Simulation summary

GGA-PBEsol predicts that the copper manganese iron sulfide CuMn4FeS8 in F-43m has a density of states within about 0.4 eV of the Fermi level of 0.658 states/eV per atom, a spin polarisation near the Fermi level of -5.36 % and a largest spin moment on one atom of 2.398 μB. r²SCAN gives the indium telluride In3Te4 in Fd-3m a volume of 34 Å³/atom. PET-OMat-S (machine-learned potential) predicts that the Fe-Co-Ni compound Fe7Co5Ni2 in Cmmm has a volume of 11 Å³/atom. GGA-PBE gives B6N5P in Cm (-1.2% isotropic strain within the (001) plane) a lattice constant a of 9.902 Å, a lattice constant b of 2.633 Å, a lattice constant c of 6.470 Å, a density of 3.398 g/cm³, a mean distance to the nearest neighbour of 1.596 Å and a shortest distance from P to its first shell of neighbours of 1.792 Å. Experimentally, unstrained Bi2Se2Te (R-3m) has a volume of 29.43 Å³/atom (diffraction). PBE+D3(BJ) predicts that skippenite (Bi2Se2Te) in R-3m (ε_[11-20] = -0.8%, uniaxial) has a volume of 30 Å³/atom. As measured, unstrained HgSe (F-43m) has a volume of 28.15 Å³/atom (diffraction). LDA predicts that zinc-blende HgSe in F-43m (+2.4% isotropic strain within the (001) plane) has a volume of 28 Å³/atom. WC gives a sheet of HfSn2S5Se (remark: doubtful) an electron affinity of 5.6 eV. When Co5La (P6/mmm) at ambient pressure is measured, the ordered moment is 1.76 μB (for Co, 293 K, time-of-flight neutron powder diffraction). GGA-PBEsol gives CaCu5-type Co5La (at 6 GPa) a density of states within about 0.2 eV of the Fermi level of 1.535 states/eV per atom, a spin polarisation near the Fermi level of -75.93 % and a largest spin moment on one atom of 1.397 μB. As measured, unstrained CoSi2 (cubic, Fm-3m) has a density of 4.95 g/cm³. GGA-PBEsol predicts that fluorite-type CoSi2 in Fm-3m (+1% isotropic strain within the (001) plane) has a density of 5.056 g/cm³, a mean distance to the nearest neighbour of 2.307 Å, a shortest distance from Si to its first shell of neighbours of 2.307 Å, a longest distance from Si to its first shell of neighbours of 2.307 Å and a strain normal to the (001) plane of -1.152 %. r²SCAN gives the Au-In compound AuIn4 in Ccce (-2% isotropic strain within the (010) plane) a lattice constant a of 6.301 Å, a lattice constant b of 12.40 Å, a lattice constant c of 6.298 Å, a density of 8.855 g/cm³, a mean distance to the nearest neighbour of 2.853 Å and a shortest distance from Au to its first shell of neighbours of 2.853 Å. GGA-PBE gives the lanthanum titanium aluminum oxide La2TiAl3O9 in Cmmm a formation energy of -2.9 eV/atom. GGA-PBEsol predicts that SnZrSSe3 in P3m1 (+1.2% isotropic strain within the (0001) plane) has a hole mass (harmonic mean over directions) of 0.610 m_e. rSCAN predicts that ordered Sn0.5Ge0.25Si0.25 in Pmm2 (+0.75% isotropic strain within the (100) plane) has a density of states within about 0.2 eV of the Fermi level of 0.039 states/eV per atom. revPBE gives SrZrFe4 in F-43m (at 12 GPa) a magnetic moment of 1.0 μB/atom. r2SCAN+D4 predicts that a sheet of Sb2Te2Se (+4% biaxial strain in its plane) has an ionization potential of 5.2 eV. GGA-PBEsol predicts that ordered Ga0.5Al0.5P in Cm (with the lattice vectors of InAlP2) has a mean distance to the nearest neighbour of 2.452 Å and a mean distance from the Ga site to its 4 nearest neighbours of 2.453 Å. LDA gives a 2D sheet of indium telluride In2Te3 (in-plane εxx = εyy = +2.25%) an energy relative to the unstrained cell of 7.757 meV/atom and a mean in-plane stress, positive in tension of 1.778 N/m. WC gives rhombohedral BiAlO3 in R3c (started as P1) (remark: doubtful: it includes the strain energy of another functional's geometry) an energy relative to the Pm-3m structure of -44.85 meV/atom. WC predicts that CoNbO4 in Cmmm (at 10 GPa) has a density of states within about 0.2 eV of the Fermi level of 0.324 states/eV per atom. r2SCAN0 predicts that ZnSiN2 in P3m1 (at 9 GPa) has a calculated smallest direct gap of 3.117 eV. r²SCAN predicts that Y2GeSiO7 in Cm has a shortest distance from Ge to its first shell of neighbours of 1.734 Å and a longest distance from Ge to its first shell of neighbours of 1.753 Å. PET-OMat-S (machine-learned potential) gives MoHfCSi in R3m (remark: without LO-TO splitting) a highest zone-center phonon of 626 cm-1. HSE06 predicts that the barium lead tin oxide Ba2PbSnO6 in Fm-3m has a calculated band gap of 0.9 eV. GGA-PBEsol predicts that the ytterbium silicide YbSi in Cmcm (+2% isotropic strain within the (100) plane) (remark: doubtful) has a mean Fermi velocity of 1.142 10⁵ m/s. LDA predicts that the Sn-Pb compound SnPb3 in P3m1 (at 0.5 GPa) has a mean Fermi velocity of 4.401 10⁵ m/s. MACE-MPA-0 (machine-learned potential) gives V13Ni3 in P4/mmm an elastic constant C44 of 62.74 GPa, a Poisson's ratio (Hill average) of 0.369, a longitudinal speed of sound in a polycrystal of 6.358 km/s, a transverse speed of sound in a polycrystal of 2.897 km/s and an elastic Debye temperature of 414.4 K. EAM (force field) predicts that the Fe-Pt-Pd-Ni compound Fe2Pt2PdNi in Cm (ε_[100] = +2.4%, uniaxial) has a volume of 13 Å³/atom. GGA-PBEsol gives Pt2Ti2GeSi in R3m (+1% isotropic strain within the (11-20) plane) a calculated smallest direct gap of 1.150 eV. r²SCAN gives Zr5C3Si2 in C2/m (at 3 GPa) a calculated band gap of 0.0 eV. GGA-PBEsol predicts that a sheet of HfZrSiGeTe8 has an electron affinity of 3.9 eV. GGA-PBEsol predicts that the tin sulfide SnS2 in I4/m (ε_[001] = -1.5%, uniaxial) has a mean transverse strain of 0.682 %. PET-OMat-S (machine-learned potential) gives the Fe-Co-Pt-Ni compound Fe3Co3PtNi5 in Pm (remark: without LO-TO splitting) a highest zone-center phonon of 267 cm-1.